crystal  space group  method  atomic volume [A^3/atom]  measured
Ba3MnTi2O9  P63mc  r2SCAN+U  13.1  -
K2Se2S  Cmc21  r2SCAN+rVV10  29.2  -
Tl6CoCl8  R-3m  r2SCAN+U+rVV10  32.6  -
Ba3Pt2Bi3  Cmcm  r2SCAN+rVV10  31.1  -
Li2PaUO6  R-3  r2SCAN meta-GGA  13.0  -
SrLaMnFeO6  Pmma  r2SCAN+U  11.6  -
Sr2GeS4  Pnma  r2SCAN+rVV10  24.8  -
NaScIn2F6  R3m  r2SCAN meta-GGA  16.1  -
Na4Pd3PaO8  C2/m  r2SCAN meta-GGA  13.2  -
BaCdOS  P63mc  r2SCAN meta-GGA  23.9  -
LaFe4Cm3O12  Pm  r2SCAN+U  11.9  -
copper(II) molybdate  P-1  r2SCAN+U  12.8  -
Al2TiI6Br2  C2/m  r2SCAN+U+rVV10  37.8  -
K5PdO2I  P4/mmm  r2SCAN+rVV10  28.2  -
YAs2O4Cl  P4212  r2SCAN meta-GGA  15.1  -
brannerite-type magnesium metavanadate  -  r2SCAN+rVV10  12.3  volume = 11.28 Å³/atom (diffraction)
Ti2MnNiRh2Al2  P-4m2  r2SCAN meta-GGA  13.2  -
Hf2ZrIn  P4/mmm  r2SCAN meta-GGA  21.8  -
Sr3Cu2O7  I4/mmm  r2SCAN meta-GGA  12.2  -
La2ScRh4P3  P-4m2  r2SCAN meta-GGA  17.7  -
Nb5Mo  P4/mmm  r2SCAN meta-GGA  17.5  -
CaCuTeF  P4/nmm  r2SCAN meta-GGA  18.8  -
Y2Co2Al  C2/c  r2SCAN meta-GGA  18.8  -
NaBiH2F8  P-1  r2SCAN+rVV10  12.6  -